Computed values

Within r²SCAN+rVV10, Ir4Al3Sn3 (P2/m) is found to have a volume of 17.4 Å³ per atom. Pb3STe2 (C2/m) was studied in HISS, where its volume equals 31.4 Å³ per atom. Within PBEsol, Sc8P4SeS3 (Fmm2) is found to have a volume of 17.9 Å³ per atom. Within PBEsol, xenotime-type ScAsO4 is found to have a volume of 11.6 Å³ per atom. Within HSE06, monoclinic wolframite-type CuWO4 (remark: not the ground state) is found to have a volume of 11.0 Å³ per atom. As measured, CuWO4 (P-1) has a volume of 11.10 Å³/atom (diffraction). TaNb5C3Se6 (Cm) was studied in rVV10, where its volume equals 17.9 Å³ per atom. Ti8Mo4Ni3Rh (Pm-3m) was studied in PET-OMat-S (machine-learned potential), where its volume equals 14.7 Å³ per atom. CdGa2HfO6 (P-3m1) was studied in HSE06, where its volume equals 11.8 Å³ per atom.